Computed values

Compound	Space group	Functional	Polycrystalline shear modulus in the Voigt-Reuss-Hill approximation [GPa]	VRH Young's modulus [GPa]	Elastic stiffness constant C11 [GPa]	Elastic stiffness constant C12 [GPa]	Elastic stiffness constant C13 [GPa]	experimental value
GaN	#187	rVV10	42.25	108.6	378.0	190.1	17.81	GaN (P63mc): shear modulus 123 GPa (isotropic average of measured elastic constants); GaN (wurtzite, P63mc): Young's modulus 287 GPa